Compound  Space group  System  measured  Method  Remark  Vacuum work function [eV]
tetragonal FeSe  P4/nmm  2D slab, 3 layers  FeSe (P4/nmm): work function 5.05 eV (on the (001) face, by laser photoemission, on a cleaved crystal)  r²SCAN  doubtful  4.5